Simulation summary

Compound, Space group, Case, Functional, Remark, Result, experiment
phenacite-type germanium nitride, -, "V_Ge^0 center, 42 atoms per supercell", HSEsol, doubtful, calculated widest gap near the Fermi level 1.576 eV, -
BaSe3, P-421m, "neutral Se vacancy (6-fold site), 32-atom cell", r²SCAN, -, calculated widest gap near the Fermi level 1.071 eV; calculated gap between filled and empty levels 1.071 eV, "undoped BaSe3 (P-421m): band gap = 1.6 eV (powder, optical absorption edge)"